DFT results

Task: estimate the DFT (r2SCAN) result for BaSrPb2O6 in Fm-3m (remark: doubtful: it includes the strain energy of another functional's geometry).
Answer: formation energy per atom -1.9 eV/atom

Q: What does PBE+D3(BJ) give for SrCaPb$_{2}$S$_{6}$ in I$\bar{4}$2m (remark: doubtful: it includes the strain energy of another functional's geometry)?
A: The formation energy per atom is -1.0 eV/atom.

Q: What does DFT-PBEsol give for Nb$_{3}$Ir$_{3}$SnGeSi$_{2}$ in Pm?
A: The formation energy per atom is -0.4 eV/atom.

Q: What does PBE+D3(BJ) give for AlBAs$_{2}$ in Amm2?
A: The formation energy per atom is 0.4 eV/atom.

Task: estimate the AM05 result for Pt3ZnO6 in Cmmm (remark: doubtful: it includes the strain energy of another functional's geometry).
Answer: formation energy per atom -0.7 eV/atom

Q: What does rSCAN give for SrHfCu$_{2}$Sb$_{4}$ in P4mm (remark: doubtful: it includes the strain energy of another functional's geometry)?
A: The formation energy per atom is -0.4 eV/atom.

Task: estimate the DFT-PBEsol result for In$_{3}$GaSb$_{4}$ in P$\bar{4}$3m (remark: doubtful: it includes the strain energy of another functional's geometry).
Answer: formation energy per atom -0.1 eV/atom

Q: What does DFT-PBE give for WNbSi$_{4}$ in I4$_{1}$/amd (remark: doubtful: it includes the strain energy of another functional's geometry)?
A: The formation energy per atom is -0.4 eV/atom.

Task: estimate the DFT-PBE result for Au$_{3}$NiSn$_{4}$ in P2/m.
Answer: formation energy per atom -0.2 eV/atom

Q: What does rev-vdW-DF2 give for Ge$_{2}$NBr in Pmn2$_{1}$?
A: The formation energy per atom is -0.2 eV/atom.

Task: estimate the SevenNet-0 (machine-learned potential) result for Fe$_{2}$CoPd$_{2}$Ni$_{3}$ in C2/m.
Answer: formation energy per atom 0.0 eV/atom

Task: estimate the PET-OMat-S (machine-learned potential) result for In4BSc3N8 in P3m1.
Answer: formation energy per atom -0.5 eV/atom

Q: What does PBE+U give for Eu$_{6}$Ag$_{8}$Cu$_{15}$ in Fm$\bar{3}$m?
A: The formation energy per atom is -0.1 eV/atom.

Q: What does DFT-PBE give for a two-dimensional structure of MoSTe?
A: The formation energy per atom is -0.5 eV/atom.

Task: estimate the MACE-MPA-0 (machine-learned potential) result for 1T-chromium disulfide (remark: doubtful: it includes the strain energy of another functional's geometry).
Answer: formation energy per atom -0.5 eV/atom

Task: estimate the PBE+U result for LiCrSnO$_{4}$ in Imma.
Answer: formation energy per atom -2.3 eV/atom

Task: estimate the DFT-PBEsol result for BaFe$_{2}$OS$_{2}$ in Pmmn.
Answer: formation energy per atom -1.2 eV/atom

Q: What does DFT-PBEsol give for RuNi$_{2}$Ge$_{6}$ in P$\bar{3}$m1?
A: The formation energy per atom is -0.2 eV/atom.

Task: estimate the DFT-PBEsol result for HfW in Pm$\bar{3}$m.
Answer: formation energy per atom 0.2 eV/atom

Q: What does DFT-PBEsol give for ScInO3 in R3c?
A: The formation energy per atom is -2.6 eV/atom.

Task: estimate the DFT-PBEsol result for Ag3Cu2NiSn2 in Pmm2.
Answer: formation energy per atom 0.0 eV/atom

Task: estimate the DFT-PBE result for CdHgSeTe in P3m1.
Answer: formation energy per atom -0.4 eV/atom

Q: What does DFT-PBE give for B2 TiCu in Pm$\bar{3}$m (initial space group P4/mmm) (remark: doubtful: it includes the strain energy of another functional's geometry)?
A: The formation energy per atom is -0.1 eV/atom.
In experiments on TiCu (P4/nmm), the formation enthalpy is -0.1153 eV/atom (calorimetry).

Q: What does PET-OMat-S+D3(BJ) (machine-learned potential) give for Ag$_{2}$BiSbS$_{4}$ in C2/m?
A: The formation energy per atom is -0.3 eV/atom.